Computed values

compound	symmetry	system	theory	electron affinity (EA) [eV]	measured
orthorhombic TlCs₂As (010) surface	Amm2	thickness t = 8.4 Å	GGA-PBEsol	2.43	-
orthorhombic SiP₂	Pnma	2D sheet, number of layers: 2	HISS	3.94	-
ZnTe	P42/mnm	(100) surface, 11.1 Å film	r²SCAN	3.37	ZnTe (F-43m): electron affinity 3.53 eV
orthorhombic In₂O₃ (010) surface	Pbcn	thickness t = 8.3 Å	r²SCAN	5.79	In2O3 (Ia-3): electron affinity 4.3 eV
R-Nb₂O₅ (010) surface	-	thickness t = 9.6 Å	r2SCAN+D3(BJ)	3.97	Nb2O5 (phase not stated): electron affinity 4.25 eV
BiAuTe	-	(001) surface slab, around 10 Å in thickness, indices relative to the ordered structure's axes, outermost Bi exchanged for Sb	r²SCAN	4.60	-
tetragonal CrLi₂NaO₄ (100) surface	I4̄2m	thickness t = 5.0 Å	WC	3.57	-
RbBS₂	-	(112̄0) surface slab, approximately 8 Å thick, with Cs on the outermost Rb sites	GGA-PBEsol	1.27	-
monoclinic AuSrSbTe₃ (010) surface	P2₁/m	thickness t = 4.4 Å	HSE12	3.88	-
GaBNP	P3m1	(11-20) surface, 4.8 Å film	MS0	4.03	-
orthorhombic TlK₂Br₃ (001) surface	Immm	thickness t = 7.0 Å	r²SCAN	1.24	-
tetragonal WGaInO₆ (100) surface	P4̄2₁m	thickness t = 9.4 Å	HSE	5.34	-
SnPbS₂	-	(101̄0) surface slab, t_film ≈ 8 Å, surface ∥ parent {211}_cubic	GGA-PBEsol	4.09	-
trigonal Zn₂CdSTe₂ (112̄0) surface	P3m1	thickness t = 4.2 Å	r²SCAN	3.11	-
monoclinic SnPb₃Se₄ (010) surface	C2/m	thickness t = 4.3 Å	r²SCAN	3.20	-
monoclinic Ga₂In₃PAs₄ (010) surface	Cm	thickness t = 4.2 Å	r2SCAN+rVV10	3.54	-
InAl3AsSb3	Cm	(010) surface, 6.5 Å film	HSE	4.68	-
cubic SnRa₂ (111) surface	Fm3̄m	thickness t = 9.8 Å	HSEsol	2.03	-
orthorhombic GaCsBr₄ (100) surface	Pnma	thickness t = 18.2 Å	r²SCAN	2.76	-
orthorhombic BiAg₂SbSe₄ (110) surface	Imma	thickness t = 8.6 Å	HSE12s	4.02	-
monoclinic SnBaO₃ (001) surface	C2/c	thickness t = 11.0 Å	BLYP	2.06	SnBaO3 (Pm-3m): electron affinity 3.91 eV
NaCaClBr2	Cmcm	(100) surface, 8.2 Å film	r²SCAN	2.23	-
orthorhombic Hg₂SeTe (010) surface	Pmn2₁	thickness t = 9.0 Å	TASK	4.11	-
monoclinic CuLaCaTe₃ (001) surface	P2₁/m	thickness t = 9.6 Å	r2SCAN+rVV10	3.67	-